Benchmark for (As3S4)(AsF6) (Pbcm)

### Volume
| source | value | notes |
|---|---|---|
| r²SCAN+rVV10 | 19.09 Å³/atom | calculated |
| lab | 19.96 Å³/atom | diffraction |